Calculated properties

According to PBE, the (111) surface plane of LaIn3 [Pm-3m] (13.9 Å film) has a work function φ of 3.55 eV. At the PBE level, the (001) surface of PtCo2Si6 [Immm] (17.3 Å film) shows a work function φ of 4.86 eV. At the PBE level, the (101) surface of CoNiSi4 [P4/mmm] (6.2 Å film) shows a work function φ of 4.99 eV. At the PBE level, the (110) surface plane of Li2LuIn [Fm-3m] (4.8 Å film) (remark: doubtful) shows a work function φ of 3.03 eV. At the revPBE level, the (100) surface plane of LaIrGe3 [I4mm] (8.9 Å film) shows a work function φ of 3.84 eV. According to PBEsol, the (001) surface of MoPt2 [Immm] (4.1 Å film) has a work function φ of 5.72 eV. According to PBEsol, a (001) surface slab of Hf2Au (about 12 Å thick, with Mn for the outermost Hf) has a work function φ of 3.71 eV. According to PBE, the (110) surface plane of ordered Hf0.5Zr0.5Zn [P4mm] (4.3 Å film) has a work function φ of 3.80 eV. According to PBE, the (001) surface plane of rock-salt TiN [Fm-3m] (10.6 Å film) has a work function φ of 2.88 eV. When TiN (Fm-3m) is measured, the work function is 3.74 eV. According to PBEsol, a (110) surface slab of LiAg (about 11 Å thick) has a work function φ of 3.52 eV. According to PBE+rVV10L, the (001) surface plane of face-centered cubic Pt (9.9 Å film) has a work function φ of 5.74 eV. As measured, Pt (fcc, Fm-3m) has a work function of 5.65 eV (298 K). At the PBE+D3(BJ) level, a 2D form of ordered W0.5Mo0.5Te2 [Pmn21] (2 layers) shows a work function φ of 4.40 eV. At the PBE level, the (10-10) surface plane of SiPb [P63mc] (7.7 Å film) shows a work function φ of 4.38 eV. At the r²SCAN level, the (111) surface of Pd [Fm-3m] (4.6 Å film) shows a work function φ of 5.22 eV. Experimentally, it has a work function of 5.44 eV ((111) face). At the PBEsol level, the (010) surface of Ag2CuAl [Cm] (4.4 Å film) shows a work function φ of 4.38 eV. At the PBEsol level, the (001) surface plane of PtGe2 [Pnnm] (7.3 Å film) shows a work function φ of 4.67 eV. According to PBE, the (11-20) surface plane of GeSi2C2Sn [P3m1] (5.2 Å film) has a work function φ of 4.55 eV. According to PBEsol, a sheet of TiSe2 (under +3% of biaxial strain in its plane) has a work function φ of 5.40 eV. At the rev-vdW-DF2 level, the (0001) surface plane of hexagonal WSi2 [P6422] (4.4 Å film) shows a work function φ of 4.74 eV. In the lab, WSi2 (I4/mmm) shows a work function of 4.7 eV (300 K). At the r2SCAN+SOC level, a (10-10) film of CaLi2 (about 11 Å thick, with Ba for the outermost Ca) shows a work function φ of 2.23 eV. According to PBE, a (100) film of Pt2Ni3 (about 8 Å thick ({211} on the underlying cubic axes), with Pd for the outermost Pt) has a work function φ of 4.86 eV. At the r²SCAN level, the (100) surface plane of WGe2 [I4/mmm] (8.3 Å film) shows a work function φ of 4.85 eV. According to PBE, a (11-20) surface slab of AlAs (about 9 Å thick, with Sb for the outermost As) has a work function φ of 4.85 eV. At the PBE+D3(BJ) level, the (001) surface plane of S [Cmmm] (12.9 Å film) shows a work function φ of 5.75 eV. When S (Fddd) is measured, the work function is 5.4 eV. At the r²SCAN level, the (100) surface plane of IrCoNiSi6 [I4mm] (7.7 Å film) shows a work function φ of 4.89 eV. At the PBE level, the (100) surface of MnP-type WP [Pnma] (8.5 Å film) shows a work function φ of 4.94 eV. According to PBEsol, the (100) surface plane of RuCoGeSi [P21] (4.6 Å film) has a work function φ of 4.58 eV. According to PBEsol, a (11-20) film of ScB2 (about 11 Å thick, with Zr for the outermost Sc) has a work function φ of 3.84 eV. According to PBEsol, a (001) surface slab of Si (about 10 Å thick) has a work function φ of 4.33 eV. According to revPBE+D3(BJ), the (100) surface plane of MgAg3 [I4/mmm] (10.2 Å film) has a work function φ of 3.84 eV. At the PBEsol level, the (001) surface plane of NaCl-type LaSe (12.2 Å film) shows a work function φ of 2.58 eV. According to PBEsol, a neutral S vacancy in a sheet of TiS2 (48-atom cell) has a work function φ of 5.61 eV.